ordered Cd0.5Zn0.5Cl2 (space group C2/m) (+3% shear strain between [010] and [001]) was studied in PBEsol+D3(BJ), where its computed band gap equals 3.76 eV.
Within RPBE, TiN (titanium nitride) (-0.75% biaxial strain in the (110) plane) is found to have a computed band gap of 0.00 eV. When unstrained TiN (rock-salt (B1), Fm-3m) is measured, the band gap is 0 eV (a metal, no gap).
Within BLYP, a freestanding sheet of Si3H (-1% biaxial strain in its plane) is found to have a computed band gap of 1.16 eV.
Within DFT-PBE, chalcopyrite copper indium diselenide (space group I-42d) (-0.5% biaxial strain in the (001) plane) is found to have a computed band gap of 0.00 eV. As measured, unstrained CuInSe2 (chalcopyrite, I-42d) has a band gap of 1.04 eV (300 K).
MgZn2O3 (space group P3m1) (-2.4% biaxial strain in the (0001) plane) was studied in DFT-PBEsol, where its computed band gap equals 1.10 eV. In the lab, MgZn2O3 (alloy, P63mc) shows a band gap of 3.99 eV (film, optical transmission).
Within rev-vdW-DF2, SnMgO2 (space group P4/nmm) is found to have a computed band gap of 1.84 eV.
Within hybrid DFT (HSE06), TaNbO5 (space group Pmn2_1) is found to have a computed band gap of 3.46 eV.
Within DFT-PBEsol, Mo2RhPt (space group Pmm2) is found to have a computed band gap of 0.00 eV.
MnIn2O4 (space group Fd-3m) was studied in hybrid DFT (HSE06), where its computed band gap equals 2.15 eV.
Within DFT-PBEsol, Fe3NiB2 (space group Fmm2) (+3.38% shear strain between [001] and [100]) is found to have a computed band gap of 0.00 eV.
SnSiO4 (space group Cmmm) (at 6 GPa) was studied in HSE06@PBE, where its computed band gap equals 4.43 eV.
Within DFT-PBEsol, a freestanding sheet of YSnSbS4 is found to have a computed band gap of 0.93 eV.
AlTiGeN (space group P-6m2) (-3% biaxial strain in the (0001) plane, other dimensions held) was studied in rev-vdW-DF2, where its computed band gap equals 0.00 eV.
Al4P3As (space group Amm2) was studied in PBE0@PBE, where its computed band gap equals 2.64 eV.
BaSrZrSnO6 (space group F-43m) was studied in rVV10, where its computed band gap equals 3.90 eV.
LaScTiBiO6 (space group Pm) was studied in rSCAN, where its computed band gap equals 0.00 eV.